With r2SCAN, we obtain for orthorhombic barium indate a theoretical E_g (direct) of 1.393 eV. When Ba2In2O5 (Ima2) is measured, the optical gap is 2.94 eV (at an unstated temperature, by diffuse reflectance spectroscopy, on a polycrystal).
Calculations on Ag2 Au2 Ba1 Se8 Sn2 Sr1 (No. 3) (+2% (001) biaxial strain) with revM11 yield a theoretical E_g of 5.27 eV.
Calculations on indium nitride (InN) (No. 216) (shear strain of +6.75% between the [110] and [001] directions) with PBEsol yield an energy difference ΔE with respect to the unstrained lattice of 17.56 meV/atom and a shear stress σ_s of 5.406 GPa.
With r2SCAN, we obtain for Mg1 S4 Te1 Zn4 (No. 44) an electron band mass of 0.20 m_0.
Calculations on magnesium cyanamide (MgCN2) (No. 166) (-3% axial strain along [0001] at fixed cross-section) with HSE06 yield a mean nearest-neighbour distance of 1.453 angstrom, a shortest bond length from N to its first coordination sphere of 1.214 angstrom and a distance from nitrogen to the furthest atom in its first coordination sphere of 1.214 angstrom.
Calculations on Hf1 S2 Se2 Ta1 (No. 12) (-0.75% (100) biaxial strain) with r2SCAN+D3(BJ) yield a distance from sulfur to the furthest atom in its first coordination sphere of 2.521 angstrom and an out-of-plane strain ε_⊥ for the (100) orientation of 0.296 %.
Calculations on Ti5Co4Pt (P4/mmm) with PBEsol (remark: doubtful) yield a unit-cell parameter c of 15.86 angstrom.
Calculations on layered perovskite Ca3Ti2O7 (+1.5% (001) biaxial strain) with PBEsol yield an energy difference ΔE with respect to the unstrained lattice of 4.188 meV/atom and an average of the two in-plane principal stresses (tension taken as positive) of 3.804 GPa.
Calculations on Al1 As6 Bi1 In6 (No. 160) with PBEsol yield an enthalpy of formation of -0.14 eV atom⁻¹.
With r2SCAN, we obtain for As3 Ga1 In7 Sb5 (No. 156) (at 8 GPa) a unit-cell edge length a of 4.278 angstrom, a unit-cell parameter c of 28.48 angstrom, a ρ_calc of 6.279 g/cm3, a mean nearest-neighbour distance of 2.606 angstrom, a shortest bond length from Ga to its first coordination sphere of 2.538 angstrom and a distance from gallium to the furthest atom in its first coordination sphere of 2.573 angstrom.
With PET-OMat-S (machine-learned potential), we obtain for Mn1 O8 Rh2 W1 (No. 65) (-3.6% (100) biaxial strain) an energy difference ΔE with respect to the unstrained lattice of 43.06 meV/atom and an average of the two in-plane principal stresses (tension taken as positive) of -16.59 GPa.
Calculations on As2 Ba1 Ca1 Cd1 (No. 36) with PET-MAD-S 1.6 (machine-learned potential) (remark: without LO-TO splitting) yield a highest optical phonon frequency at Γ of 237 cm^-1.
With PBEsol, we obtain for Co1 Mo2 Ni1 (No. 123) (at the lattice parameters of Mo2RhCo) a C13 of 140.4 GPa, a C33 of 293.1 GPa, a C44 of 137.4 GPa, a largest local magnetic moment (spin contribution) of 0.517 Bohr magnetons and a Poisson's ratio ν_H in the Hill approximation of 0.290.
With r2SCAN, we obtain for Ag1 Cu1 Ga2 W4 (No. 6) (+3% equibiaxial strain in (001), other strain components zero) a mean nearest-neighbour distance of 2.681 angstrom, a shortest bond length from Ga to its first coordination sphere of 2.645 angstrom and a distance from gallium to the furthest atom in its first coordination sphere of 3.276 angstrom.
With PBEsol, we obtain for Y2Mn2Ga2Ge (C2/m) a wavenumber of the lowest-lying optical phonon at the Brillouin zone centre (negative if imaginary) of 74.93 cm^-1.
With AK13, we obtain for C7H3F2As (P21/m) (remark: doubtful) a hole effective mass (harmonic mean over directions) of 3.754 m_0.
Calculations on ordered Sc0.625Ga0.375N (No. 21) with DD-RSH-CAM yield a theoretical E_g (direct) of 2.352 eV and a median optical excitation energy of 6.917 eV.
Calculations on Nb1 Ni5 Ru1 W1 (No. 25) with PBEsol yield a mean atomic volume of 12.2 Å³ per atom.
With rVV10, we obtain for Pt4Se7Te (P3m1) an enthalpy of formation of -0.34 eV atom⁻¹.
Calculations on C5 Cr1 Mo1 Si3 (No. 160) with SevenNet-l3i5 (machine-learned potential) yield a C44 of 36.99 GPa, a Poisson's ratio ν_H in the Hill approximation of 0.376, a longitudinal wave velocity of the polycrystalline aggregate of 8.624 km/s, a polycrystalline transverse sound velocity of 3.842 km/s and a Θ_D (elastic) of 580.4 K.
With CHGNet 0.3.0 (machine-learned potential), we obtain for FeSi5 (I4/mcm) (-3% biaxial strain in the (001) plane, other dimensions held) an energy difference ΔE with respect to the unstrained lattice of 19.38 meV/atom and an average of the two in-plane principal stresses (tension taken as positive) of -8.638 GPa.
Calculations on Ge2 Ta1 V1 Zr2 (No. 71) with HSE06 yield a Θ_D (elastic) of 402.8 K.
With PBEsol, we obtain for CdZrF6 (P-31c) a theoretical E_g (direct) of 5.899 eV.
Calculations on Sr2BiSbO4BrCl (Pm) with PBEsol yield an electron band mass of 0.87 m_0.
Calculations on cesium iodate (CsIO3) (No. 160) (-2.4% (0001) biaxial strain) with PBEsol (remark: doubtful: two programs disagree under PBEsol) yield a hole effective mass (harmonic mean over directions) of 0.556 m_0.
Calculations on Al5 Pt4 Ta1 (No. 123) with PBEsol yield an electronic density of states near the Fermi level (within about 0.2 eV) of 0.432 states/eV per atom.
With PET-OMat-S (machine-learned potential), we obtain for Ni1 O6 Pb2 Pt1 (No. 146) a B_0 of 101 GPa.
With rVV10, we obtain for C7H10N2O2 (No. 2) (at 2 GPa) (remark: without LO-TO splitting) a highest optical phonon frequency at Γ of 3133 cm^-1.
With HSE06, we obtain for Mo3 S2 Te6 Ti1 (No. 156) (remark: doubtful: it includes the strain energy of another functional's geometry) an enthalpy of formation of -0.49 eV atom⁻¹.
With PBEsol+DMFT, we obtain for Fe2 Ga2 Ir2 Ta1 Zr1 (No. 115) a theoretical E_g of 0.00 eV.
Calculations on Ba1 O6 Sn1 Ti1 Zr1 (No. 99) (-2.25% equibiaxial strain in (001), other strain components zero) with MACE-MPA-0 (machine-learned potential) yield an energy difference ΔE with respect to the unstrained lattice of 13.74 meV/atom and an average of the two in-plane principal stresses (tension taken as positive) of -7.037 GPa.
Calculations on C1 Ge3 Pb4 (No. 156) with SevenNet-l3i5 (machine-learned potential) (remark: doubtful: it relaxed to a cell whose proportions differ from the given one's by over 8%; without LO-TO splitting) yield a highest optical phonon frequency at Γ of 399 cm^-1.